Simulation summary

With PET-MAD-S 1.6 (machine-learned potential), we obtain for Mg4ZnS2Se3 (No. 44) (biaxially strained by -0.75% in the (001) plane) a V/N of 24.0 Å^3/atom.
Calculations on PoTeCl2 (No. 12) with HSE06+D3(BJ) yield a V/N of 28.0 Å^3/atom.
With PET-OMAD-S (machine-learned potential), we obtain for MgGeBi2 (No. 122) a V/N of 34.2 Å^3/atom.
Calculations on SrGe (P21/m) with DFT-PBEsol yield a V/N of 27.9 Å^3/atom. As measured, SrGe (Cmcm) has a volume of 28.46 Å³/atom (diffraction).
Calculations on RuNi3Al4 (No. 123) with DFT-r2SCAN yield a V/N of 12.2 Å^3/atom.
Calculations on HfW (No. 11) with DFT (LDA) yield a V/N of 17.5 Å^3/atom.
Calculations on MgZnSeTe (No. 160) (biaxially strained by +0.8% in the (0001) plane) with DFT-r2SCAN yield a V/N of 27.9 Å^3/atom.
Calculations on CsK2TlCl4 (No. 10) (biaxially strained by +0.8% in the (001) plane) with DFT (LDA) yield a V/N of 31.1 Å^3/atom.
With PET-OMAD-S (machine-learned potential), we obtain for NaSnH (No. 40) a V/N of 21.0 Å^3/atom.
With DFT-PBEsol, we obtain for MgZr3 (No. 139) a V/N of 21.6 Å^3/atom.
Calculations on InGa2Al2As5 (No. 119) with PBEsol+D3(BJ) yield a V/N of 23.2 Å^3/atom.
Calculations on In4BAs2PSb2 (No. 8) with MACE-MPA-0 (machine-learned potential) yield a V/N of 27.8 Å^3/atom.